DFT results

When hexagonal MoAlB₄ (space group P6/mmm) is calculated with DFT (r2SCAN), the V/N is 8.6 Å3/atom.
We ran DFT-LDA on rhombohedral Ti₂VMoC₄ (space group R3m) and found that its theoretical band gap is 0.00 eV.
When orthorhombic Ga₂AlP₃ (space group Cmc2₁) is calculated with hybrid DFT (HSE06), the theoretical band gap is 2.33 eV.
When LuScTe2BrCl (space group Pmm2) (-3% biaxial strain in the (001) plane) is calculated with HSE06+D3, the distance from Lu to its farthest first-shell neighbor is 3.004 Å and the relative change in the (001) interplanar spacing is 1.442 %.
When orthorhombic Mg₂Cd₃ZnS₆ (space group C222) is calculated with PET-OMAD-S (machine-learned potential), the V/N is 23.0 Å3/atom.
When monoclinic GaSb (space group C2/m) is calculated with optB86b-vdW, the average DOS within approximately ±0.4 eV of the Fermi level is 0.068 states/eV per atom.
When Sr2AuCu (space group Fm-3m) is calculated with SevenNet-l3i5 (machine-learned potential) (remark: without LO-TO splitting), the ω_max(Γ) is 116 cm⁻¹.
We ran hybrid DFT (HSE06) on MgBeZnSe3 (space group P3m1) and found that its frequency of the lowest Γ-point optical mode (negative values denote imaginary frequencies) is 48.71 cm⁻¹.
We ran hybrid DFT (HSE06) on hexagonal NiSn (space group P6₃/mmc) (-1.5% [0001] uniaxial strain) and found that its theoretical band gap is 0.00 eV.
We ran DFT (r2SCAN) on tetragonal Li₂O (space group P4₂/mnm) (+3% (001) biaxial strain, out-of-plane dimension fixed) and found that its theoretical minimum direct energy gap is 3.858 eV.
When tetragonal FeCuN (space group P4/nmm) (P = 12 GPa) is calculated with CHGNet 0.3.0 (machine-learned potential), the V/N is 9.1 Å3/atom.
We ran DFT (PBEsol) on rhombohedral Mo₂Ru₄AgAl (space group R-3m) (remark: without LO-TO splitting) and found that its ω_max(Γ) is 366 cm⁻¹.
We ran hybrid DFT (HSE06) on monoclinic CsK₂RbAu₂P₂ (space group Pm) and found that its theoretical band gap is 1.50 eV.
When Au2InSnSb2 (space group R3m) is calculated with hybrid DFT (HSE06), the average DOS within approximately ±0.2 eV of the Fermi level is 0.358 states/eV per atom.
We ran vdW-DF-C09 on tetragonal Ti₄Mn (space group I4/m) and found that its average DOS within approximately ±0.2 eV of the Fermi level is 1.204 states/eV per atom.
We ran PET-MAD-S 1.6 (machine-learned potential) on cubic NaLi₃TiS₄ (space group P-43m) and found that its Hill-averaged shear modulus G_H is 12.25 GPa, its E_VRH is 31.46 GPa, its C11 is 49.31 GPa, its C12 is 11.78 GPa, its C44 is 9.15 GPa and its ν_H is 0.284.
We ran rVV10 on orthorhombic Ir₃Zn (space group Cmmm) and found that its theoretical band gap is 0.00 eV.
When tetragonal ZrW₃Ge₂ (space group I4mm) is calculated with DFT-LDA, the average DOS within approximately ±0.2 eV of the Fermi level is 0.433 states/eV per atom.
In experiments on P (orthorhombic A17 black phosphorus, Cmce) at ambient pressure, the highest zone-centre phonon is 467 cm⁻¹ (Raman). We ran r2SCAN+D3(BJ) on P (space group R-3m) (at 6 GPa) (remark: without LO-TO splitting) and found that its ω_max(Γ) is 612 cm⁻¹.
We ran rev-vdW-DF2 on rhombohedral Sr₂TeBr₂ (space group R-3m) (+1.5% [0001] uniaxial strain) and found that its V/N is 37.6 Å3/atom.
Measurements on GaAl2N3 (alloy, P63mc) find a band gap of 4.87 eV (film, optical transmittance and reflectance). When tetragonal GaAl₂N₃ (space group I-4m2) (uniaxial ε_[100] = +2.4%, ε_⊥ = 0) is calculated with vdW-DF-C09, the theoretical band gap is 3.05 eV.
We ran PET-OMat-S (machine-learned potential) on hexagonal NaGeSb (space group P6₃mc) ((0001) in-plane biaxial strain of +1%) (remark: without LO-TO splitting) and found that its ω_max(Γ) is 216 cm⁻¹.
We ran hybrid DFT (HSE06) on SrCu (space group R-3m) (remark: doubtful: it includes the strain energy of another functional's geometry) and found that its formation energy is -0.08 eV atom⁻¹.
We ran r2SCAN+D3(BJ) on trigonal InSBr (space group P3m1) and found that its frequency of the lowest Γ-point optical mode (negative values denote imaginary frequencies) is 65.94 cm⁻¹, its κ_l,avg (300 K) is 1.503 W/m-K, its basal-plane (⊥ c) lattice thermal conductivity at T = 300 K is 1.928 W/m-K, its c-axis κ_lat at 300 K is 0.654 W/m-K and its mean κ_lat of the monoisotopic crystal at T = 300 K is 1.514 W/m-K.